Computed values

## In2Ga2P3Sb (space group Amm2), -1.6% uniaxial strain along [100]
PBE+D4 results
elastic strain energy: 1.934 meV atom⁻¹
uniaxial stress σ (positive in tension): -1.526 GPa

## TiSe₂, 2D slab, under an in-plane biaxial strain of +3%
GGA-PBEsol results
E_vac − E_F: 5.41 eV

## IrPb (space group P6/mmm, no. 191)
GGA-PBEsol results
atomic volume: 21.1 Å³ per atom
lab value: IrPb (P63/mmc): volume = 19.21 Å³/atom (diffraction)

## cubic LaAlO3 (space group Pm-3m)
r²SCAN results
calculated E_g: 4.04 eV
lab value: LaAlO3 (perovskite): band gap = 5.6 eV (d-state bandgap)

## ordered ZrBr₂.₅Cl₁.₅ (space group P1, no. 1)
LDA results
remark: doubtful
reciprocal of the direction-averaged inverse hole effective mass: 1.286 m_0

## Na₂H₈AsPO₁₀ (space group Pm, no. 6), at 3 gigapascals
r²SCAN results
maximum distance from O to its first-shell neighbors: 1.799 Å
relative change in volume ΔV/V_0: -6.745 %

## NbW₆ (space group C2/m, no. 12), +3% biaxial (001) strain at constant perpendicular cell length
WC results
mean density of states in a window of roughly ±0.2 eV centred on E_F: 0.390 states/eV per atom

## Ni₆BSi₂ (space group P6̄2m, no. 189), under uniaxial strain of +1.6% in the [0001] direction
PET-MAD-S 1.6 (machine-learned potential) results
elastic strain energy: 0.492 meV atom⁻¹
uniaxial stress σ (positive in tension): 0.966 GPa

## ordered AlAs₀.₂₅Sb₀.₇₅ (space group I4̄2m, no. 121), -2.4% biaxial strain parallel to (001)
GGA-PBEsol results
atomic volume: 26.9 Å³ per atom

## ordered Ga₀.₅Al₀.₅N (space group P3m1, no. 156), +1.5% biaxial strain parallel to (0001)
GGA-PBEsol results
electron effective mass: 0.23 m_0

## Li₂MgSb (space group P4/mmm, no. 123), fixed Li₂MgBi cell
r²SCAN results
lowest optical-branch frequency at the BZ center (negative for an imaginary mode): 129.7 cm^-1

## NiPtO₄, 2D slab
GGA-PBEsol results
valence band maximum below the vacuum level: 7.28 eV

## NbTiSi₂ (space group Cmmm, no. 65)
r²SCAN results
mean density of states in a window of roughly ±0.2 eV centred on E_F: 0.493 states/eV per atom

## Ga2PAs (space group Pmn21), +0.8% uniaxial strain along [010]
GGA-PBEsol results
calculated lowest direct bandgap: 0.990 eV
lab value: GaP0.5As0.5 (alloy, F-43m): smallest direct gap = 2.04 eV (polycrystal, 1e+17 carriers per cm³, 300 K, electroreflectance)

## FePtPd₆ (space group P4/mmm, no. 123), fixed FePtNi₆ cell
LAK results
total magnetic moment per atom: 0.66 μB per atom

## Sr₂SnRuO₆ (space group I4/m, no. 87)
r²SCAN results
volumetric mass density: 6.342 g/cm3
mean nearest-neighbour (NN) spacing: 2.116 Å
lattice constant a: 5.646 Å